At the GGA-PBEsol level, cobalt pernitride (Pa-3) shows a bulk modulus B_0 of 280 GPa. Measurements on CoN2 (Pnnm) find a bulk modulus of 216 GPa (in situ high-pressure X-ray diffraction).